NiAs-type SnCu in P6₃/mmc, no. 194 (under uniaxial strain of -2% in the [0001] direction) was studied in SevenNet-0 (machine-learned potential), where its atomic volume equals 19.2 Å3/atom. Experimentally, unstrained SnCu (P63/mmc) has a volume of 19.33 Å³/atom (diffraction).
Nb2HfC in P63/mmc was studied in r²SCAN, where its lowest zone-centre optic mode frequency (negative when imaginary) equals -71.65 1/cm.